CdSc2S4 [Fd-3m] by HSE06 hybrid DFT -> lattice constant a 10.782 Å [observed: a = 10.733 Å (spinel)]
corundum-type dititanium trioxide by r2SCAN+rVV10 -> formation energy -3.22 eV/atom [observed: formation enthalpy -1521 kJ/mol (298 K, Kubaschewski thermochemical tables)]
monoclinic osmium tetraoxide (OsO4) [C2/c] by DFT (PBEsol) -> lattice constant a 9.718 Å, lattice constant b 4.696 Å, lattice constant c 8.822 Å, cell angle β 116.32 degrees
La2S3 [Pnma] by optB86b-vdW -> computed least direct gap 0.97 eV [observed: La2S3 (γ, Th3P4-defect structure, I-43d): optical gap 2.8 eV]
rhombohedral CsGeBr3 [R3m] by BEEF-vdW -> formation energy -1.20 eV/atom
LaPO4 [P21/c] by DFT-LDA -> isotropic shear modulus 57.5 GPa, isotropic Young's modulus 150 GPa, isotropic Poisson's ratio 0.303, elastic constant C11 274 GPa, elastic constant C12 78.0 GPa, elastic constant C13 73.8 GPa [observed: shear modulus 52 GPa (monazite), Young's modulus 133 GPa (monazite), Poisson's ratio 0.28 (monazite)]
cubic double perovskite Ba2YbTaO6 by DFT (PBEsol) -> formation energy -3.11 eV/atom
ferroelectric sodium nitrite by HSE06+D3 -> lattice constant a 3.470 Å, lattice constant b 5.364 Å, lattice constant c 5.493 Å [observed: a = 3.502, b = 5.379, c = 5.521 Å (30 K, diffraction, on the paper's own axes)]